Computed values

PBEsol gives Na3BiS4 (sodium bismuth sulfide) (I-42m) a frequency of the lowest Γ-point optical mode (negative values denote imaginary frequencies) of 56.64 cm-1.
HSE06 gives Cl1 Cs4 I4 Tl1 (I4) (+0.8% strain applied along the [100] axis) a calculated band gap of 4.66 eV.
PBEsol gives MgCdZn4Te6 (magnesium cadmium zinc telluride) (Pmm2) a polycrystalline shear wave velocity of 1.875 km s⁻¹ and a Debye temperature from elastic constants of 201.6 K.
HSE06 gives Cd1 Cu2 Se2 Si1 Te2 (C2) a calculated band gap of 1.36 eV.
PBEsol+SOC gives the Pt-Ni compound PtNi (R-3m) (same cell size and shape as CuNi) a D(E) averaged from about 0.2 eV below to about 0.2 eV above E_F of 1.325 states/eV per atom, a largest single-site spin moment (m_max) of 0.566 Bohr magnetons and a magnitude of the largest atomic orbital magnetic moment of 0.027 Bohr magnetons. As measured, unstrained Ni0.5Pt0.5 (alloy, Fm-3m) has an ordered moment of 0.28 μB (for Ni, magnetic diffuse neutron scattering).
r2SCAN+rVV10 gives ZrMoS4 (zirconium molybdenum sulfide) (R3m) a D(E) averaged from about 0.2 eV below to about 0.2 eV above E_F of 0.311 states/eV per atom.
SevenNet-l3i5 (machine-learned potential) gives MgAs2O6 (C2/m) a V/N of 13.2 Å³/atom.
r²SCAN predicts that Ag3 Au1 Se1 Te1 (R3) ((0001) in-plane biaxial strain of -0.8%) has a strain energy of 0.850 meV atom⁻¹ and a mean in-plane stress σ_∥ (positive = tensile) of -0.694 GPa.
r²SCAN predicts that Ge1 S1 Se1 Sr1 (P4/mmm) has a calculated lowest direct bandgap of 0.790 eV.
r2SCAN+rVV10 predicts that LiFeF4 (lithium iron fluoride) (Cmmm) (+1.6% strain along [100], no Poisson relaxation) has a net magnetization of 0.00 μ_B/atom.
BEEF-vdW predicts that Ti4GaSi (titanium gallium silicide) (I422) has a D(E) averaged from about 0.2 eV below to about 0.2 eV above E_F of 0.871 states/eV per atom.
AM05 predicts that Ca6HfS8 (calcium hafnium sulfide) (Fm-3m) has an enthalpy of formation of -1.99 eV/atom.
mBEEF predicts that Nb2Mn3Si (niobium manganese silicide) (R-3m) (remark: doubtful: it includes the strain energy of another functional's geometry) has an enthalpy of formation of -0.21 eV/atom.
PBEsol gives Zr2NbC2N (I4/mmm) a frequency of the lowest Γ-point optical mode (negative values denote imaginary frequencies) of 180.6 cm-1.
r²SCAN predicts that ScYSe3 (P21/m) has a frequency of the lowest Γ-point optical mode (negative values denote imaginary frequencies) of 46.21 cm-1.
PBEsol gives B2 C1 Te1 (I-42d) (remark: doubtful: the gap is so narrow that the bands may be crossed or inverted) a calculated lowest direct bandgap of 0.108 eV.